{"compound": "YCaO2Cl", "space_group": "C2/m, No. 12", "method": "HISS", "calculated lowest direct bandgap [eV]": 6.292}
{"compound": "Y8NSe3S3", "space_group": "R-3m, No. 166", "system": "neutral point defect S_Se, 30-site supercell", "method": "HISS", "density of states N(E) averaged over approximately E_F ± 0.4 eV [states/eV per atom]": 0.283}
{"compound": "Al3Ir2Ca2", "space_group": "C2/m, No. 12", "method": "r²SCAN", "volume per atom [Å³ per atom]": 19.9}
{"compound": "Au2Rb4O(010) surface", "space_group": "C2/m, No. 12", "system": "t_film = 8.7 Å", "method": "vdW-DF-cx", "valence band maximum below the vacuum level [eV]": 2.51}
{"compound": "HfZr2TiSi8", "space_group": "Amm2", "system": "Ta substituting for Zr, 1 in 8", "method": "rev-vdW-DF2", "density of states N(E) averaged over approximately E_F ± 0.4 eV [states/eV per atom]": 0.307}
{"compound": "PdRh4V5", "space_group": "P4/mmm, No. 123", "system": "point defect Ni_Rh (site 1 of 2), 12.5% Ni-doped", "method": "r²SCAN", "density of states N(E) averaged over approximately E_F ± 0.4 eV [states/eV per atom]": 0.986}
{"compound": "CdAg2GeS4", "space_group": "Pmn21, No. 31", "system": "vanadium replacing Ag, 1-in-8 replacement", "experiment": "undoped CdAg2GeS4 (Pna21): band gap = 2.32 eV (UV/vis/NIR diffuse reflectance)", "method": "HSE", "remark": "doubtful: the moment doesn't fit the electron count, so bands are partly filled on this k-mesh", "calculated widest band gap in the vicinity of the Fermi level [eV]": 0.501, "calculated highest occupied to lowest unoccupied eigenvalue gap [eV]": 0.000, "net magnetic moment of the simulation cell (spin only) [Bohr magnetons]": 3.75, "largest single-site spin moment (m_max) [Bohr magnetons]": 2.670}
{"compound": "SiN2", "space_group": "Pa-3", "system": "(110) surface, 6.3 Å film", "method": "GGA-PBEsol", "valence band maximum below the vacuum level [eV]": 5.52}